First-principles data

trigonal Hf1 S2 Se2 Sn1 [#156], -0.75% uniaxial strain along [11-20] | mBJ | calculated VBM–CBM gap 1.4 eV
MgZnO2 [P3m1] | PBE (remark: doubtful: it includes the strain energy of another functional's geometry) | formation enthalpy -2.0 eV per atom
rock-salt SnTe [#225] | PBE (remark: doubtful: the gap is so narrow that the bands may be crossed or inverted) | calculated VBM–CBM gap 0.1 eV [lab value: band gap = 0.3 eV (0 K)]
hexagonal Co7 Ir1 [#187], +1.5% biaxial strain in the (0001) plane | PBEsol | lattice constant a 2.568 Å | unit-cell edge length c 15.83 Å | crystal density 11.11 g cm⁻³ | average nearest-neighbor distance ⟨d<sub>NN</sub>⟩ 2.447 Å | minimum first-shell coordination distance d<sub>min</sub> of Ir 2.568 Å | distance from iridium to the furthest atom in its first coordination sphere 2.588 Å
cubic perovskite PbZrO<sub>3</sub>, started as Pm-3m | PBEsol | cell volume per atom 14 A^3/atom [lab value: PbZrO3 (Pbam): volume = 14.27 Å³/atom (100 K, diffraction)]
cubic S2 Zr1 [#225] | PBEsol (remark: doubtful) | DOS within ~0.2 eV of E<sub>F</sub> 0.193 states/eV per atom
monoclinic ordered Ta<sub>0.5</sub>Nb<sub>0.5</sub>Al<sub>3</sub> [#12], +1.6% uniaxial strain along [001] | r²SCAN | DOS within ~0.4 eV of E<sub>F</sub> 0.142 states/eV per atom | E<sub>strain</sub> 3.286 meV atom⁻¹ | σ (uniaxial, tension positive) 4.193 GPa
TiZrO4 [R-3m], at 10 GPa | r²SCAN | lattice constant a 3.491 Å | unit-cell edge length c 33.36 Å | crystal density 5.746 g cm⁻³ | average nearest-neighbor distance ⟨d<sub>NN</sub>⟩ 2.058 Å [lab value: TiZrO4 (orthorhombic, Pbcn) at ambient pressure: density = 5.15 g/cm³ (theoretical density from unit cell)]
tetragonal Al1 In2 N3 [#119] | PBE | Hill-averaged shear modulus G<sub>H</sub> 67.73 GPa | VRH-averaged elastic modulus E 175.5 GPa | second-order elastic constant C<sub>11</sub> 257.3 GPa | second-order elastic constant C<sub>12</sub> 54.30 GPa | second-order elastic constant C<sub>13</sub> 117.4 GPa
SnGeRhVTe6, sheet, +2.4% biaxial strain in its plane | r²SCAN (remark: doubtful) | electron affinity χ 4.8 eV
rutile-type MnF<sub>2</sub> | PBEsol (remark: not the ground state) | max. atomic spin moment m<sub>s</sub> 4.479 μB [lab value: ordered moment = 5.04 μB (rutile, single crystal, for Mn, high-energy nonresonant magnetic x-ray diffraction)]
orthorhombic Al6 Ti1 W1 [#65] | EAM (force field) (remark: doubtful: it relaxed to a cell whose proportions differ from the given one's by over 8%) | minimum optical phonon frequency ω<sub>min</sub> at the Γ point (imaginary modes negative) 50.69 1/cm
L10 CoPt | PBEsol | DOS within ~0.2 eV of E<sub>F</sub> 1.096 states/eV per atom | average electron speed at the Fermi level 3.922 10⁵ m/s | spin polarization P close to the Fermi level -63.68 % | max. atomic spin moment m<sub>s</sub> 1.935 μB [lab value: ordered moment = 1.7 μB (for Co, on a powder)]
Zn2SO [Cm] | GLLB-SC | calculated VBM–CBM gap 2.7 eV [lab value: ZnO0.5S0.5 (alloy): band gap = 2.6 eV (film)]
trigonal C3 Cr2 Nb4 [#164] | PET-OMat-S (machine-learned potential) | Hill-averaged shear modulus G<sub>H</sub> 82.11 GPa | VRH-averaged elastic modulus E 217.1 GPa | second-order elastic constant C<sub>11</sub> 350.0 GPa | second-order elastic constant C<sub>12</sub> 143.2 GPa | second-order elastic constant C<sub>13</sub> 113.7 GPa | second-order elastic constant C<sub>33</sub> 390.1 GPa
Al2SeTe2 [R-3m] | PBE+D3(BJ) | formation enthalpy -0.4 eV per atom